Simulation summary

Q: What does r2SCAN+D4 give for Ba2YGaTe5 in Cmc21?
A: The volume is 35.7 Å^3/atom.
Measurements on Ba2YGaTe5 (Cmc21) find a volume of 34.73 Å³/atom (153 K, diffraction).

Q: What does LAK give for Ba2SmInTe5 in Cmc21?
A: The volume is 39.7 Å^3/atom.
In the lab, it shows a volume of 35.76 Å³/atom (153 K, diffraction).

Task: estimate the LDA result for Sr(NO3)2 in Pa-3.
Answer: volume 12.0 Å^3/atom
Measurements on Sr(NO3)2 (Pa-3) find a volume of 13.29 Å³/atom (173 K, diffraction).

Task: estimate the PET-OMat (a learned potential that was trained on PBE), at its own relaxed structure and not DFT's result for half-Heusler MnIrSn.
Answer: volume 19.3 Å^3/atom
In experiments on it, the volume is 19.69 Å³/atom (diffraction).

Task: estimate the r²SCAN result for perite PbBiO2Cl.
Answer: volume 19.8 Å^3/atom
Measurements on it find a volume of 19.49 Å³/atom (diffraction).

Task: estimate the PBEsol result for EuWO4 in I41/a.
Answer: volume 13.7 Å^3/atom

Q: What does PBE give for clausthalite (PbSe)?
A: The volume is 30.0 Å^3/atom.
When it is measured, the volume is 28.45 Å³/atom (120 K, diffraction).

Q: What does PBE0 give for half-Heusler TiCoSb in F-43m?
A: The volume is 16.4 Å^3/atom.

Task: estimate the r2SCAN0 result for monoclinic WO3 in P21/c.
Answer: volume 13.3 Å^3/atom
As measured, it has a volume of 13.24 Å³/atom (diffraction).

Q: What does PBEsol give for millerite (NiS) in R3m?
A: The volume is 13.2 Å^3/atom.
As measured, NiS (R3m) has a volume of 14.02 Å³/atom (diffraction).

Q: What does optB86b-vdW give for ErAu in Pm-3m?
A: The volume is 22.0 Å^3/atom.
In experiments on it, the volume is 22.08 Å³/atom (diffraction).

Task: estimate the PBE0 result for La4Ni3O10 in Cmce.
Answer: volume 12.2 Å^3/atom
When La4Ni3O10 (Cmce) is measured, the volume is 12.16 Å³/atom (diffraction).

Task: estimate the PBEsol result for body-centered orthorhombic BeH2.
Answer: volume 7.3 Å^3/atom
In experiments on it, the volume is 8.09 Å³/atom (diffraction).

Task: estimate the optB88-vdW result for Tl3CuNb2Se12 in P21/c.
Answer: volume 27.1 Å^3/atom
Measurements on it find a volume of 26.09 Å³/atom (175 K, diffraction).

Q: What does MACE-MPA-0 (a learned potential that was trained on PBE), at its own relaxed structure and not DFT's give for L21 Pd2TiIn?
A: The volume is 16.9 Å^3/atom.

Task: estimate the revTPSS result for Ti3GeC2 in P63/mmc.
Answer: volume 12.1 Å^3/atom

Q: What does vdW-DF2 give for CsGeI3 in R3m?
A: The volume is 48.7 Å^3/atom.
Experiment gives it a volume of 42.79 Å³/atom (293 K, diffraction).

Task: estimate the SCAN result for CsTmZnTe3 in Cmcm.
Answer: volume 35.8 Å^3/atom
As measured, CsTmZnTe3 (Cmcm) has a volume of 34.86 Å³/atom (153 K, diffraction).

Task: estimate the optB86b-vdW result for Cs2AgBiCl6 double perovskite.
Answer: volume 31.0 Å^3/atom
As measured, it has a volume of 31.43 Å³/atom (293 K, diffraction).

Q: What does r2SCAN+D3 give for jeppeite (K2Ti6O13)?
A: The volume is 12.6 Å^3/atom.
As measured, K2Ti6O13 (C2/m) has a volume of 12.73 Å³/atom (diffraction).

Task: estimate the PBE result for AuCu3-type UAl3.
Answer: volume 19.5 Å^3/atom
In the lab, UAl3 (Pm-3m) shows a volume of 19.23 Å³/atom (diffraction).

Task: estimate the rVV10 result for Ca2N in R-3m.
Answer: volume 23.7 Å^3/atom
In the lab, Ca2N (R-3m) shows a volume of 24.02 Å³/atom (298 K, diffraction).

Task: estimate the PBE0 result for Cs2CdSn3Se8 in P212121.
Answer: volume 37.0 Å^3/atom
In experiments on Cs2CdSn3Se8 (P212121), the volume is 33.44 Å³/atom (293 K, diffraction).

Q: What does PBE give for Bi2ZnB2O7 in Pba2?
A: The volume is 12.6 Å^3/atom.
Experiment gives it a volume of 12.13 Å³/atom (293 K, diffraction).

Q: What does PBE give for HfAu3 in Pmmn?
A: The volume is 18.4 Å^3/atom.

Task: estimate the r2SCAN+rVV10 result for Cr2O3 in R-3c.
Answer: volume 9.6 Å^3/atom
Experimentally, it has a volume of 9.64 Å³/atom (diffraction).

Q: What does rVV10 give for γ-CuI in F-43m?
A: The volume is 28.4 Å^3/atom.
When it is measured, the volume is 29.08 Å³/atom (diffraction).

Q: What does AM05 give for sursassite (Mn2Al3Si3O11(OH)3)?
A: The volume is 9.1 Å^3/atom.
Measurements on it find a volume of 9.33 Å³/atom (diffraction).

Task: estimate the HSEsol result for Ba2B6O9(OH)4 in P21.
Answer: volume 9.7 Å^3/atom
In experiments on Ba2B6O9(OH)4 (P21), the volume is 9.86 Å³/atom (296 K, diffraction).

Q: What does HSE06 give for ZrS3 in P21/m?
A: The volume is 22.6 Å^3/atom.

Task: estimate the r²SCAN result for L12 LuPt3.
Answer: volume 16.7 Å^3/atom
When it is measured, the volume is 16.33 Å³/atom (diffraction).

Task: estimate the rev-vdW-DF2 result for HgIn2S4 in Fd-3m.
Answer: volume 23.6 Å^3/atom
Experiment gives it a volume of 22.57 Å³/atom (diffraction).